Calculated properties

## NiAs-type SnCu, substitutional Pt impurity at the Sn site, substitution level 1/16
r2SCAN meta-GGA results
energy of substitution: 0.4 eV

## Rb2PdF3Br (space group Amm2), (110) surface, 7.2 Å film
HISS results
remark: doubtful: the cells may differ in a second way, such as a distortion that only some of them made, so their differences needn't come from the stated change
computed direct gap E_g,dir: 4.505 eV

## Nb-Cr-Fe compound Nb5Cr4Fe (space group #123), (101) surface, 9.0 Å slab
optB88-vdW results
density of states N(E) averaged over approximately E_F ± 0.2 eV: 1.055 states/eV per atom
spin polarization near E_F: -8.06 %
maximum atom-resolved spin moment: 3.554 μ_B

## PtGeSe (space group #29)
HSE06 hybrid DFT results
computed bandgap energy: 0.9 eV

## SrBeF4 (space group P21/c)
LC-ωPBE results
computed widest DOS gap near the Fermi level E_F: 15.60 eV
computed HOMO-LUMO gap: 15.60 eV

## K2HgSnTe4 (potassium mercury tin telluride) (space group #121)
vdW-DF3-opt1 results
computed bandgap energy: 0.2 eV

## Nb-W-Pt compound Nb14WPt (space group #65), substitutional vanadium impurity at the Nb site (site 3 of 6), substitution level 1/28
r2SCAN+SOC results
density of states N(E) averaged over approximately E_F ± 0.4 eV: 1.007 states/eV per atom

## Na2MnNiO4 (sodium manganese nickel oxide) (space group #10), neutral Mn vacancy, 32-atom supercell
PBEsol+U results
total magnetization of the cell: 13 μ_B
maximum atom-resolved spin moment: 3.029 μ_B

## Y-Rh-Zn compound YRh2Zn2 (space group #127), (100) surface, 10.8 Å slab
HSE06 hybrid DFT results
WF: 4.3 eV

## Ta-Nb-W-Ir compound Ta4NbW3Ir2 (space group #38)
r2SCAN meta-GGA results
average nearest-neighbor distance around Nb (CN = 14): 2.970 Å

## CdHgMgO3 (space group Cc)
r2SCAN meta-GGA results
average nearest-neighbor distance around Hg (CN = 4): 2.289 Å
average nearest-neighbor distance around Cd (CN = 4): 2.209 Å

## Mg-Cu-Zn compound MgCu2Zn4 (space group #139)
r2SCAN+D4 results
average volume per atom: 14 Å^3/atom

## TaIrRh (space group P63/mmc), (10-10) surface, 11.4 Å film
rMS-RPBEl results
remark: doubtful: it includes the strain energy of another functional's geometry
surface energy per unit area: 2.5 J m-2

## ordered GeS0.5Se0.5 (space group #26), two-dimensional (2D) nanosheet, N = 4 layers
PBE0@PBE results
remark: doubtful
VBM depth below vacuum: 4.8 eV
expt.: GeS0.5Se0.5 (alloy, Pnma): ionisation energy = 5.6 eV (XPS)

## Mg4ScSe5 (magnesium scandium selenide) (space group #139)
TM results
density of states N(E) averaged over approximately E_F ± 0.4 eV: 0.233 states/eV per atom

## Si4CGe3 (space group P3m1), (11-20) surface, 5.5 Å film
DFT (PBEsol) results
remark: doubtful
density of states N(E) averaged over approximately E_F ± 0.2 eV: 0.184 states/eV per atom